DFT results

[r2SCAN meta-GGA] Li4CoCu7Si4 (P-43m): theoretical VBM–CBM gap = 0.0 eV
[G0W0 with the Bethe-Salpeter equation (from r2SCAN)] caesium triborate (#9) (remark: estimated for the indirect exciton, with the direct one at 7.27 eV): theoretical optical band gap (G0W0-BSE) = 7.11 eV [measured: CsB3O5 (P212121): optical gap 7.42 eV (absorption edge)]
[r2SCAN+U] rhombohedral ferric fluoride (#167): magnetic moment per atom = 0.0 μB per atom
[r2SCAN+rVV10] BaMgSiS4 (#40): density ρ = 2.96 g/cc, energy above the lowest-energy combination of other phases = 24 meV atom⁻¹, atomization energy per atom = 4.63 eV per atom
[r2SCAN+rVV10] LiBaVO4 (#9): heat of formation = -2.9 eV per atom
[r2SCAN+U] Sr2CrRuO6 (Cmc21): heat of formation = -2.4 eV per atom
[r2SCAN, from the elastic constants] RbPaS3 (#221): longitudinal sound velocity v_l (polycrystalline average) = 4.88 km s⁻¹, polycrystalline shear wave velocity v_s = 2.67 km s⁻¹, elastic Debye temperature = 279 K
[DFT (PBE)] Cs2HgSe2 (#55): theoretical VBM–CBM gap = 1.8 eV [measured: optical gap 3.0 eV (at an unstated temperature, by diffuse reflectance, on a powder)]
[r2SCAN meta-GGA] gadolinium oxide fluoride (#8): density ρ = 5.36 g/cc, energy above the lowest-energy combination of other phases = 171 meV atom⁻¹, atomization energy per atom = 6.52 eV per atom [measured: GdOF (phase not stated): density 7.67 g/cm³]
[r2SCAN+rVV10] Cs3W2Br9 (#160): density ρ = 5.30 g/cc, atomization energy per atom = 3.50 eV per atom
[HSE06 hybrid DFT] CuGa2AlO5 (#187): V/N = 10 A^3/atom
[r2SCAN meta-GGA] NaRhF6 (#148) (remark: the magnetic order is undecided): magnetic moment per atom = 0.0 μB per atom
[r2SCAN+rVV10] Fe(CN)2 (#136): theoretical direct band gap = 1.00 eV
[r2SCAN meta-GGA] NaCo2O4H (P-3m1), no spin: density ρ = 5.08 g/cc, atomization energy per atom = 4.44 eV per atom
[G0W0 from r2SCAN, before the exciton] RbLiS (#129): theoretical E_g (G0W0, no excitonic correction) = 4.80 eV
[r2SCAN meta-GGA] ditellurium chloride (#12): magnetic moment per atom = 0.0 μB per atom